With r2SCAN, we obtain for ScHf3 (Cmcm) a shear modulus of 60 GPa and a Young's modulus of 149 GPa.
With G0W0@r2SCAN (with r2SCAN's spin-orbit coupling added), we obtain for KNbO(P2O7) (No. 14) a theoretical least direct gap by G0W0 with spin-orbit coupling of 6.63 eV and a theoretical excess of the least direct gap over the band gap by G0W0 with spin-orbit coupling of 0.04 eV.
Calculations on Ba3HfNb4O15 (No. 100) with r2SCANh yield a theoretical band gap of 3.52 eV.
Calculations on FeCo (No. 227) with r2SCAN yield a density of 8.40 g/cm³, an energy above competing phases of 120 meV/atom, a cohesive energy of 4.79 eV/atom and a states at Fermi level of 0.64 per eV per atom. Measurements on FeCo (wairauite, Pm-3m) find a density of 8.2 g/cm³.
With r2SCAN, we obtain for the (2 2 1) facet of SrAg4Cd (No. 65) a work function of 3.41 eV.
Calculations on YCo3 (No. 63) with r2SCAN yield a volume of 14.7 Å³/atom. As measured, YCo3 (R-3m) has a volume of 14.79 Å³/atom (diffraction).
Calculations on Pd3Te8 (No. 148) with r2SCAN, for the best-conducting or the mean polarisation yield an energy of the lowest plasmon for the best-conducting or the mean polarisation of 17.15 eV.
Calculations on CdAlSbS (No. 31) (temperature: 300, bands: hse06, carriers: holes, doping: 19) with phonons at Γ and the response to a field (r2SCAN+rVV10) yield a static permittivity, as AMSET was given it of 10.8 and a polar phonon's effective energy of 32 meV.
Calculations on Ca3MgH2 (Cmcm) with r2SCAN yield a volume of 24.2 Å³/atom.
Calculations on spinel ZnIn2O4 (Fd-3m) with r2SCAN yield a density of 6.71 g/cm³, an energy above competing phases of 33 meV/atom and a cohesive energy of 4.28 eV/atom.
With a photodiode's simulation (drift-diffusion, with HSE06's gap and AMSET on r2SCAN's bands), we obtain for scheelite-type AgTcO4 a photodiode bandwidth of 1.22 GHz, a bandwidth-efficiency product of 1.22 GHz, a saturation current density of 92.5 A/cm² and a quantum efficiency at 193 nm of 100 %.
Calculations on Ti2GaN (P63/mmc) with r2SCAN yield a volume of 13.0 Å³/atom.
With r2SCAN, we obtain for Ag2AsSe3 (No. 2) a formation energy of -0.11 eV/atom.
With r2SCAN, we obtain for La5Ru2 (No. 15) a spread of the superconducting gap over the Fermi surface in r2SCAN, with any correction for spin-orbit coupling of 19 %, a London penetration depth without defects in r2SCAN, with any correction for spin-orbit coupling of 137 nm, a coherence length without defects in r2SCAN, with any correction for spin-orbit coupling of 41 nm, a product of λ and the phonons' mean square energy in r2SCAN, with any correction for spin-orbit coupling of 63 meV² and a logarithmic mean energy of the phonons that couple in r2SCAN, with any correction for spin-orbit coupling of 7.3 meV.
With r2SCAN, we obtain for the (1 3 0) facet of Ba3Al3Si2 (No. 63) a work function of 2.76 eV.
With r2SCAN, we obtain for K2PbIn2O6 (Cmcm) a formation energy of -1.62 eV/atom.